compound, space group, case, theory, remark, result, experiment
PaAsSe, P4/nmm, -, PBEsol, -, density 9.941 g/cm³; mean distance to the nearest neighbour 2.865 Å; lattice constant a 3.963 Å; lattice constant c 8.186 Å; mean distance from the Pa site to its 9 nearest neighbours 2.946 Å, -
BCuGe₄N₄, P-43m, -, HSE06, doubtful: two programs disagree under PBEsol, mean distance to the nearest neighbour 1.692 Å; lattice constant a 6.457 Å; mean distance from the Ge site to its first shell of neighbours 1.619 Å, -
Zr-Nb-Mn compound ZrNb₂Mn, P4/mmm, -, vdW-DF2, -, energy of formation -0.01 eV/atom, -
Fe₂NiAlC (iron nickel aluminum carbide), P4/mmm, -, PBEsol, -, volume 10.3 Å³/atom, -
RbVCl6, C2/m, -, rSCAN, doubtful, hole mass (harmonic mean over directions) 3.200 m_e, -
Zr2RuPt3Si4, P-4m2, -, r2SCAN, -, density of states within about 0.2 eV of the Fermi level 0.325 states/eV per atom, -
Ru-Cu compound Ru₃Cu₇, Cm, -, r2SCAN, -, density of states within about 0.2 eV of the Fermi level 0.771 states/eV per atom, -
FeHfLiO₆Ti, R3, -, r2SCAN, -, volume 10.7 Å³/atom, -
Cu₇MgS₅Se₃, P3m1, -, SevenNet-0 (machine-learned potential), without LO-TO splitting, top optical phonon 333 cm-1, -
Cr-Pd-Pt compound Cr₂Pd₃Pt₅, Pm, spins alternating (001) planes, HSE12s, -, density of states within about 0.2 eV of the Fermi level 0.472 states/eV per atom; spin polarisation near the Fermi level -30.44 %; largest spin moment on one atom 3.676 μB, -
In₃AlSb₄ (indium aluminum antimonide), P2/m, -, PBEsol, -, density 6.733 g/cm³; mean distance to the nearest neighbour 2.918 Å, -
C₂N₂Nb₃Ru, P3m1, -, r2SCAN+rVV10, -, density of states within about 0.2 eV of the Fermi level 0.433 states/eV per atom, -
HgS₅SeZn₅, P3m1, -2.4% uniaxial strain along [0001], AM05, -, median energy of the optical transitions 5.620 eV, -
A15 PdV₃, -, +1.12% shear strain between [001] and [110], r2SCAN+D3(BJ), -, density of states within about 0.2 eV of the Fermi level 1.491 states/eV per atom; energy relative to the unstrained cell 0.368 meV/atom; shear stress 0.809 GPa, -
ScNi₂Si₃ (scandium nickel silicide), I4/mmm, "+3% uniaxial strain along [100], other dimensions held", r2SCAN, -, mean distance to the nearest neighbour 2.359 Å; shortest distance from Sc to its first shell of neighbours 2.906 Å; longest distance from Sc to its first shell of neighbours 3.071 Å, -
O₂Sr₂Te₂Zr, I4/mmm, -, LDA, without LO-TO splitting, top optical phonon 398 cm-1, -
Pd-Ag-Bi compound Pd₃Ag₂Bi, Cmmm, on the lattice of Pd3Ag2Sn, HSE06, -, calculated band gap 0.00 eV, -
Hg₄MgS₂Se₃, R3m, -, r2SCAN, -, energy of formation -0.48 eV/atom, -
Cu4ZnCdSi2S4Se4, P1, +1% uniaxial strain along [010], r2SCAN, -, mean electron mass 0.17 m_e, -
1T-Te₂Ti, -, "+1% uniaxial strain along [11-20], other dimensions held", HISS, -, calculated band gap 0.00 eV, "unstrained Te2Ti (P-3m1): band gap = 0 eV (metallic, no gap)"
Cr-Fe-Co compound Cr₃Fe₂Co₂, Cm, -, r2SCAN, -, calculated band gap 0.00 eV, -
scheelite-type GeHfO₄, -, +1.2% biaxial strain in the (110) plane, r2SCAN, -, onset of strong absorption (10 per μm) 5.289 eV; reflectance at 589 nm 12.51 %; refractive index at 589 nm 2.095; extinction coefficient at 589 nm 0.000; refractive index at 193 nm 2.604; extinction coefficient at 193 nm 0.476, -
Au-Li compound AuLi₄, I4/m, -, PBEsol, -, elastic constant C33 46.44 GPa; elastic constant C44 19.76 GPa; Poisson's ratio (Hill average) 0.316; longitudinal speed of sound in a polycrystal 3.171 km/s; transverse speed of sound in a polycrystal 1.646 km/s; elastic Debye temperature 219.2 K, -
Cr₂P (chromium phosphide), Fm-3m, -, LDA, -, net moment 0.85 μB/atom, -